First-principles data

compound  symmetry  system  method  remark  result  experiment
BaMgAu2Al2  P-3m1  -  LDA  -  near-Fermi-level density of states (DOS, window half-width ≈ 0.2 eV) 0.454 states/eV per atom  -
tetragonal VNb₂W₃  P4/mmm  -  PBEsol  -  single-crystal elastic constant C33 402.9 GPa; single-crystal elastic constant C44 54.10 GPa; νH 0.369; vL (polycrystal) 5.010 km s⁻¹; polycrystalline transverse sound velocity 2.282 km s⁻¹; θD from the mean sound velocity 305.7 K  -
Cd4BiTeSBr  I-4m2  on the lattice of Ca4BiTeSBr  rVV10  -  theoretical energy band gap 0.00 eV  -
orthorhombic Rh₂CuAl₃  Cmmm  -  HISS  without LO-TO splitting  maximum zone-center phonon frequency (no LO-TO splitting) 354 cm^-1  -
orthorhombic SrCaMgAsP  Cmc2₁  -  r2SCAN  -  CBM effective mass 0.36 m0  -
La2TeH4  R-3m  -  r2SCAN  without LO-TO splitting  maximum zone-center phonon frequency (no LO-TO splitting) 1009 cm^-1  -
trigonal Sb₂AlAs₃  P3̄m1  -  PET-MAD-S 1.6 (machine-learned potential)  -  VRH shear modulus G 39.15 GPa; E_Hill 98.91 GPa; single-crystal elastic constant C11 117.8 GPa; single-crystal elastic constant C12 40.52 GPa; single-crystal elastic constant C13 49.57 GPa; single-crystal elastic constant C33 111.3 GPa  -
Nb3Al5As  C2  -  r2SCAN+SOC  -  near-Fermi-level density of states (DOS, window half-width ≈ 0.2 eV) 0.310 states/eV per atom  -
tetragonal Ir₅ZnAl₄  P4/mmm  -  PBEsol  -  near-Fermi-level density of states (DOS, window half-width ≈ 0.2 eV) 0.124 states/eV per atom; VRH shear modulus G 130.2 GPa; E_Hill 331.8 GPa; single-crystal elastic constant C11 405.0 GPa; single-crystal elastic constant C12 168.8 GPa; single-crystal elastic constant C13 165.5 GPa  -
MgCdGe2As4  I-4  +2% uniaxial strain along [100], other dimensions held  PBE0  -  theoretical energy band gap 1.50 eV  -
GaAl2Sb3  C222  -  r2SCAN  -  density 4.611 g/cc; average nearest-neighbor distance 2.668 Å; a 6.169 Å; b-axis length 18.51 Å; c-axis lattice parameter 6.170 Å; ⟨d⟩ from the Sb site to its 4 NNs 2.671 Å  -
cubic HgInI  F4̄3m  -  HSE06  -  a 7.968 Å; density 5.807 g/cc; average nearest-neighbor distance 3.450 Å  -
orthorhombic Sc₃SiTe₂  Immm  -  N12  -  ΔHf -0.98 eV per atom  -
monoclinic tungsten diarsenide  C2/m  +1% equibiaxial strain in (001)  CHGNet 0.3.0 (machine-learned potential)  without LO-TO splitting  maximum zone-center phonon frequency (no LO-TO splitting) 200 cm^-1  -
trigonal KYS₂  P3̄m1  at the lattice parameters of KBiS₂  HSE06+BSE  -  median energy of optical excitations 5.827 eV  -
rhombohedral CsBiS₂  R3m  -  PBEsol+D3(BJ)  -  mean atomic volume 28.5 Å³/atom  -
CuGaI4  I-4  at 0.5 GPa  HSE06  -  mean atomic volume 37.6 Å³/atom  CuGaI4 (I-4) at ambient pressure: volume = 35.91 Å³/atom (diffraction)
Li3N  Pm-3m  -1% uniaxial strain along [001]  PET-MAD-S 1.6 (machine-learned potential)  -  mean atomic volume 14.3 Å³/atom  unstrained Li3N (P6/mmm): volume = 11.36 Å³/atom (diffraction)
orthorhombic InAl₃P₃As  Pmm2  at the lattice parameters of GaAl₃P₃As  r2SCAN  -  average nearest-neighbor distance 2.363 Å; ⟨d⟩ from the In site to its 4 NNs 2.483 Å  -
trigonal Ga₅AlN₄Sb₂  P3m1  -  SCAN  doubtful  near-Fermi-level density of states (DOS, window half-width ≈ 0.4 eV) 0.215 states/eV per atom  -
LaGaAl  Amm2  -  PBEsol  -  bulk modulus B0 70 GPa  -
trigonal SiGe₄C  P3m1  3 GPa  r2SCAN+D3(BJ)  -  near-Fermi-level density of states (DOS, window half-width ≈ 0.2 eV) 0.070 states/eV per atom  -
AgIn2BiS2  I-4m2  -  LDA  -  single-crystal elastic constant C33 60.69 GPa; single-crystal elastic constant C44 10.75 GPa; νH 0.407; vL (polycrystal) 3.429 km s⁻¹; polycrystalline transverse sound velocity 1.359 km s⁻¹; θD from the mean sound velocity 151.9 K  -
tetragonal YSc₂GaC  P4/mmm  -  PBEsol  -  bulk modulus B0 99 GPa  -
tetragonal CaGaSiN  P4/nmm  -  PBEsol  -  mean atomic volume 16.7 Å³/atom  -
Pd2AgZn  P4/mmm  on the lattice of Au2AgZn  PBEsol  -  near-Fermi-level density of states (DOS, window half-width ≈ 0.2 eV) 0.263 states/eV per atom; ħω_p (directional average) 6.239 eV; unscreened plasma energy in the basal plane 6.169 eV; Drude plasma energy ħω_p along the c axis 6.377 eV; bulk resistivity × MFP, directional mean 12.14 10⁻¹⁶ Ω m²; resistivity–mean free path product in the basal plane 12.48 10⁻¹⁶ Ω m²  -
tetragonal SrGaSn₃  I4mm  -  PET-OMAD-S (machine-learned potential)  doubtful: this method may have relaxed the cell to another structure than the given one  mean atomic volume 27.9 Å³/atom  -
tetragonal bismuth orthoniobate  I4₁/a  -  LDA  doubtful: it includes the strain energy of another functional's geometry  ΔHf -2.47 eV per atom  -
tetragonal Ta₂Nb₂NiPd  P4mm  -  HSE06  -  near-Fermi-level density of states (DOS, window half-width ≈ 0.4 eV) 0.625 states/eV per atom  -
tetragonal BaYSe₂F  P4/mmm  -1% equibiaxial strain in (001)  PET-MAD-S 1.6 (machine-learned potential)  -  mean atomic volume 26.9 Å³/atom  -
Ag4Zn2InGa  Cmmm  -  PBEsol  -  near-Fermi-level density of states (DOS, window half-width ≈ 0.4 eV) 0.285 states/eV per atom; highest Gamma-point phonon wavenumber of the calculated cell 177.5 cm^-1; enthalpy of mixing ΔH_mix from the I4/mmm end members Ag₂ZnIn and Ag₂ZnGa 6.210 meV per atom  -
tetragonal Cs₂SrMgI₂Br₄  I4/mmm  -  DD-r2SCANH  -  theoretical minimum direct energy gap 6.393 eV  -